How well do first-principles methods describe C24H18NPS (P-1)?

Volume: calculated: MACE-MPA-0+D3(BJ) (machine-learned potential) 10.67 Å³/atom; rVV10 10.16 Å³/atom | lab: 10.67 Å³/atom (293 K, diffraction)